Computed values

Compound & Symmetry & Case & experiment & Functional & Remark & Calculated minimum direct energy gap [eV] \\
\hline
β-Ga2O3 & C2/m & (001) surface, 22.6 Å film & bulk Ga2O3 (β, C2/m): smallest direct gap = 4.9 eV (ARPES) & HSE06@PBE & - & 2.923 \\
Al2PAs & R3m & (11-20) surface, 5.9 Å film & - & RPBE & - & 0.346 \\
YScN2 & P4/mmm, tetragonal & - & - & HSE06 & - & 1.017 \\
InGaN2 & Pmn21, orthorhombic & (100) surface plane, thickness t = 6.8 Å & In0.5Ga0.5N (alloy, wurtzite, P63mc): band gap = 1.75 eV (film, 295 K, optical absorption) & HSE06@PBE & - & 1.834 \\
Ge5Si & P3m1, trigonal & - & - & HSE06 & - & 0.810 \\
InGaSe2 & R3m, rhombohedral & - & - & PBE+D3(BJ) & - & 0.326 \\
Ge3Si & P3m1, trigonal & (11-20) surface plane, hydrogen-terminated film, 8.0 Å thick & - & optB88-vdW & - & 1.623 \\
KH & Fm-3m & (110) surface, 4.0 Å film & - & rev-vdW-DF2 & - & 2.519 \\
ZrSnS4 & P2/m, monoclinic & - & - & HSE06 & - & 1.285 \\
WMo3O12 & Cm, monoclinic & two-dimensional crystal, 2-layer slab & - & PBE & - & 2.035 \\
stishovite (silicon dioxide) & P42/mnm, tetragonal & (001) surface plane, thickness t = 6.7 Å & bulk SiO2 (P42/mnm): optical gap = 8.75 eV (single crystal, 290 K, optical absorption threshold) & PBEsol+D3 & - & 2.308 \\
Pb2SSe & R-3m, rhombohedral & (11-20) surface plane, thickness t = 8.6 Å & bulk PbS0.5Se0.5 (alloy, Fm-3m): band gap = 0.33 eV (300 K) & PBE & - & 1.351 \\
HfO2 & P42/nmc & (100) surface, 10.7 Å film & bulk HfO2 (phase not stated): smallest direct gap = 5.9 eV & PBE0@PBE & - & 6.338 \\
In4Se3S & Cm, monoclinic & two-dimensional crystal, 2-layer slab & - & PBEsol+D3 & - & 1.067 \\
InGa2P2As & Cm, monoclinic & (010) surface plane, thickness t = 4.0 Å & - & HSE06@PBE & - & 2.624 \\
GaAl2As2P & P3m1, trigonal & (11-20) surface plane, thickness t = 5.9 Å & - & HSE06@PBE & - & 1.203 \\
lanthanum oxyiodide & P4/nmm, tetragonal & - & optical gap = 4.82 eV (powder, diffuse reflectance edge) & revPBE+D3(BJ) & - & 3.298 \\
silicon disulfide & Pa-3, cubic & (001) surface plane, thickness t = 11.4 Å & - & HSE06 & doubtful: the cells may differ in a second way, such as a distortion that only some of them made, so their differences needn't come from the stated change & 3.137 \\
Hf3ZrS8 & C2/m & - & - & PBE+D3(BJ) & - & 0.769 \\
InGaAlN3 & P3m1, trigonal & (11-20) surface plane, thickness t = 8.2 Å & - & PBE & - & 0.902 \\
alpha-tin(II) selenide & - & two-dimensional crystal, 1 layer thick & bulk SnSe (orthorhombic (GeS-type, Pnma)): smallest direct gap = 1.07 eV (single crystal, 20 K, photoreflectance) & HSE06 & - & 1.497 \\
wurtzite MgTe & P63mc & (10-10) surface, 11.9 Å film & bulk MgTe (β, wurtzite, P63mc): band gap = 3.49 eV (direct) & LAK & - & 3.240 \\
hexagonal diamond silicon & P63/mmc, hexagonal & - & Si (Fd-3m): smallest direct gap = 3.5 eV (single crystal, approximate) & HSE06 & - & 1.735 \\
InGaPAs & Pm, monoclinic & (010) surface plane, thickness t = 14.2 Å & - & PBEsol & - & 0.946 \\
InAlCTe & R3m, rhombohedral & (11-20) surface plane, thickness t = 7.1 Å & - & PBE & - & 0.569 \\
Tl3Br2I & P-6m2, hexagonal & (11-20) surface plane, thickness t = 6.8 Å & - & HSE03 & - & 2.730 \\
trigonal GST124 & - & two-dimensional crystal, 2-layer slab & - & LDA (VWN) & - & 0.401 \\
rutile germanium oxide & P42/mnm, tetragonal & (100) surface plane, thickness t = 6.6 Å & bulk GeO2 (rutile, P42/mnm): band gap = 4.68 eV (10 K, optical absorption) & HSE06@PBE & - & 4.087 \\
Ga2Al3P3As2 & Cm & (010) surface, 7.8 Å film & - & HSE06@PBE & - & 2.203 \\
scheelite-type zirconium germanate & - & (001) surface plane, thickness t = 10.5 Å & - & HSE06 & - & 5.717 \\
4H-SiC & P63mc & (10-10) surface, 8.0 Å film, hydrogen-capped & bulk SiC (3C, F-43m): smallest direct gap = 6.0 eV (298 K) & PBE+D3 & - & 2.782 \\
Al2PSb & R3m, rhombohedral & - & - & PBE0@PBE & - & 1.643 \\